{"compound": "Al₃NbTi₂", "space_group": "#164", "system": "germanium replacing aluminum (11-fold site), on 1 of 18 sublattice sites", "method": "PBEsol", "lattice parameter along the a axis [Å]": 4.508, "cell parameter along the c axis [Å]": 5.474, "average of the 11 shortest interatomic distances from the doping site [Å]": 2.814, "ΔV_atom/V_atom [%]": -0.220}
{"compound": "AlGaO₃", "space_group": "#155", "method": "PBEsol", "lattice parameter along the a axis [Å]": 4.894, "cell parameter along the c axis [Å]": 13.23}
{"compound": "Zn4SeS3", "space_group": "P-43m", "method": "PBEsol", "lattice parameter along the a axis [Å]": 5.428}
{"compound": "W₂SSe₃", "space_group": "#10", "method": "PBE+D3(BJ)", "lattice parameter along the a axis [Å]": 5.621, "unit cell dimension b [Å]": 3.249, "cell parameter along the c axis [Å]": 12.66, "density [g/cm³]": 9.148, "average nearest-neighbour interatomic distance [Å]": 2.470, "conventional-cell β [°]": 90.51}
{"compound": "In₂Cu₂SSe₃", "space_group": "#5", "system": "arsenic replacing selenium (site 2 of 2), doped with 8.33% arsenic", "method": "PBE", "lattice parameter along the a axis [Å]": 13.03, "unit cell dimension b [Å]": 5.767, "cell parameter along the c axis [Å]": 5.778, "average of the 4 shortest interatomic distances from the doping site [Å]": 2.500, "ΔV_atom/V_atom [%]": 0.051}
{"compound": "CdS", "space_group": "#44", "system": "arsenic replacing sulfur, +0.75% equibiaxial strain parallel to (110), As doping level 12.5%", "method": "PBEsol", "lattice parameter along the a axis [Å]": 4.130, "unit cell dimension b [Å]": 4.155, "cell parameter along the c axis [Å]": 5.877, "average of the 4 shortest interatomic distances from the doping site [Å]": 2.569, "ΔV_atom/V_atom [%]": 0.858}
{"compound": "Hf₃S₅Se", "space_group": "#156", "system": "zirconium replacing hafnium (site 3 of 3), on 1 of 12 sublattice sites", "method": "r2SCAN+D3(BJ)", "lattice parameter along the a axis [Å]": 3.644, "cell parameter along the c axis [Å]": 17.76, "average of the 6 shortest interatomic distances from the doping site [Å]": 2.612, "ΔV_atom/V_atom [%]": 0.154}
{"compound": "theta-Al2Cu", "space_group": "I4/mcm", "observed": "a = 6.067, c = 4.877 Å (theta, tetragonal, diffraction)", "method": "PBEsol", "lattice parameter along the a axis [Å]": 6.022, "cell parameter along the c axis [Å]": 4.790}
{"compound": "AlGa₂In₂N₅", "space_group": "#44", "system": "carbon replacing nitrogen (next to 2 Al and 2 In), doped with 20% carbon", "method": "PBEsol", "lattice parameter along the a axis [Å]": 3.271, "unit cell dimension b [Å]": 16.57, "cell parameter along the c axis [Å]": 4.783, "average of the 4 shortest interatomic distances from the doping site [Å]": 2.076, "ΔV_atom/V_atom [%]": 2.490}
{"compound": "TiHf₃O₈", "space_group": "#215", "system": "tantalum replacing titanium, on 1 of 4 sublattice sites", "method": "PBE", "lattice parameter along the a axis [Å]": 5.082, "average of the 4 shortest interatomic distances from the doping site [Å]": 1.896, "ΔV_atom/V_atom [%]": 0.493}
{"compound": "ZnAu₅Pt₆", "space_group": "#187", "method": "PBEsol", "lattice parameter along the a axis [Å]": 2.784, "cell parameter along the c axis [Å]": 27.99}
{"compound": "TiN", "system": "molybdenum replacing titanium, on 1 of 16 sublattice sites", "method": "PBE", "lattice parameter along the a axis [Å]": 4.254, "average of the 6 shortest interatomic distances from the doping site [Å]": 2.170, "ΔV_atom/V_atom [%]": 0.350}
{"compound": "ZnO", "space_group": "#160", "system": "indium replacing zinc (site 4 of 5), doped with 20% indium", "method": "PBEsol", "lattice parameter along the a axis [Å]": 3.280, "cell parameter along the c axis [Å]": 40.73, "average of the 4 shortest interatomic distances from the doping site [Å]": 2.168, "ΔV_atom/V_atom [%]": 7.487}
{"compound": "ZrSiC₂", "space_group": "#186", "system": "nitrogen replacing carbon (3-fold site), doped with 25% nitrogen", "method": "r2SCAN", "lattice parameter along the a axis [Å]": 3.289, "cell parameter along the c axis [Å]": 11.28, "average of the 3 shortest interatomic distances from the doping site [Å]": 1.990, "ΔV_atom/V_atom [%]": -0.840}
{"compound": "Ge2BiSbS5", "space_group": "R3m", "method": "rev-vdW-DF2", "lattice parameter along the a axis [Å]": 3.868, "cell parameter along the c axis [Å]": 48.88}
{"compound": "In₃GaN₄", "space_group": "#8", "method": "PBE", "lattice parameter along the a axis [Å]": 12.83, "unit cell dimension b [Å]": 3.487, "cell parameter along the c axis [Å]": 6.055, "density [g/cm³]": 6.526, "average nearest-neighbour interatomic distance [Å]": 2.075, "mean separation ⟨d⟩ between indium and its 4 closest neighbors [Å]": 2.172}
{"compound": "AlPtMo₆", "space_group": "#200", "system": "germanium replacing aluminum, on 1 of 4 sublattice sites", "method": "PBEsol", "lattice parameter along the a axis [Å]": 4.934, "average of the 12 shortest interatomic distances from the doping site [Å]": 2.749, "ΔV_atom/V_atom [%]": -0.077}
{"compound": "NbVO₄", "space_group": "#109", "system": "tungsten replacing niobium, doped with 25% tungsten", "method": "r2SCAN", "lattice parameter along the a axis [Å]": 6.627, "cell parameter along the c axis [Å]": 5.998, "average of the 6 shortest interatomic distances from the doping site [Å]": 1.940, "ΔV_atom/V_atom [%]": -0.331}
{"compound": "TaWS3Te", "space_group": "P3m1", "method": "rev-vdW-DF2", "lattice parameter along the a axis [Å]": 3.339, "cell parameter along the c axis [Å]": 12.61}
{"compound": "Pt₅S₂Se₈", "space_group": "#164", "method": "PBE+D3(BJ)", "lattice parameter along the a axis [Å]": 3.734, "cell parameter along the c axis [Å]": 23.84}
{"compound": "GaZnPtBa", "space_group": "#160", "method": "PBEsol", "lattice parameter along the a axis [Å]": 4.393, "cell parameter along the c axis [Å]": 17.06, "density [g/cm³]": 8.166, "average nearest-neighbour interatomic distance [Å]": 2.734, "minimum interatomic distance [Å]": 2.537}
{"compound": "TiVSi4", "space_group": "P21/m", "system": "Zn substituting for Si (site 3 of 4), 6.25% Zn", "method": "r2SCAN", "lattice parameter along the a axis [Å]": 6.785, "unit cell dimension b [Å]": 3.568, "cell parameter along the c axis [Å]": 6.934, "average of the 12 shortest interatomic distances from the doping site [Å]": 2.725, "ΔV_atom/V_atom [%]": 0.162}
{"compound": "ZnMgO₂", "space_group": "#115", "system": "silver replacing magnesium, on 1 of 8 sublattice sites", "method": "LDA", "lattice parameter along the a axis [Å]": 3.254, "cell parameter along the c axis [Å]": 4.386, "average of the 4 shortest interatomic distances from the doping site [Å]": 2.158, "ΔV_atom/V_atom [%]": 1.405}
{"compound": "Mg₂Zr₃Sr₃", "space_group": "#115", "method": "PBE", "lattice parameter along the a axis [Å]": 5.389, "cell parameter along the c axis [Å]": 8.536}
{"compound": "Zn₃Cd₂S₄Se", "space_group": "#8", "method": "PBE", "lattice parameter along the a axis [Å]": 6.961, "unit cell dimension b [Å]": 4.019, "cell parameter along the c axis [Å]": 16.73}
{"compound": "AlGaSrTe₄", "space_group": "#23", "method": "PBE", "lattice parameter along the a axis [Å]": 6.735, "unit cell dimension b [Å]": 8.363, "cell parameter along the c axis [Å]": 8.408}
{"compound": "NbTaP₂", "space_group": "#44", "system": "germanium replacing phosphorus (site 3 of 6), doped with 8.33% germanium", "method": "PBE", "lattice parameter along the a axis [Å]": 3.359, "unit cell dimension b [Å]": 3.338, "cell parameter along the c axis [Å]": 34.51, "average of the 6 shortest interatomic distances from the doping site [Å]": 2.586, "ΔV_atom/V_atom [%]": 1.062}
{"compound": "PtTe", "space_group": "#166", "observed": "a = 3.963, c = 19.983 Å (ZrCl type, monoclinic structure described in idealised rhombohedral symmetry, hexagonal axes)", "method": "r2SCAN+D3(BJ)", "lattice parameter along the a axis [Å]": 3.958, "cell parameter along the c axis [Å]": 20.16, "density [g/cm³]": 11.76, "average nearest-neighbour interatomic distance [Å]": 2.597, "average interlayer distance d [Å]": 6.719}
{"compound": "TaHfC₂", "space_group": "#166", "system": "yttrium replacing hafnium, on 1 of 7 sublattice sites", "method": "LDA", "lattice parameter along the a axis [Å]": 3.182, "cell parameter along the c axis [Å]": 15.70, "average of the 6 shortest interatomic distances from the doping site [Å]": 2.348, "ΔV_atom/V_atom [%]": 1.435}
{"compound": "InTlP₂S₇", "space_group": "#5", "system": "germanium replacing phosphorus, doped with 16.7% germanium", "method": "PBE", "lattice parameter along the a axis [Å]": 8.988, "unit cell dimension b [Å]": 10.10, "cell parameter along the c axis [Å]": 6.887, "average of the 4 shortest interatomic distances from the doping site [Å]": 2.246, "ΔV_atom/V_atom [%]": 0.175}
{"compound": "TiCu", "space_group": "Pnma", "observed": "TiCu (amorphous): density = 6.25 g/cm³", "method": "PBE", "lattice parameter along the a axis [Å]": 5.222, "unit cell dimension b [Å]": 4.203, "cell parameter along the c axis [Å]": 5.299, "density [g/cm³]": 6.363, "average nearest-neighbour interatomic distance [Å]": 2.584, "minimum interatomic distance [Å]": 2.584}
{"compound": "portlandite CaH₂O₂", "system": "nitrogen replacing oxygen, on 1 of 12 sublattice sites", "method": "r2SCAN+D3(BJ)", "lattice parameter along the a axis [Å]": 3.578, "cell parameter along the c axis [Å]": 4.787, "average distance from the dopant atom to the nearest neighboring atom [Å]": 1.024, "ΔV_atom/V_atom [%]": 1.205}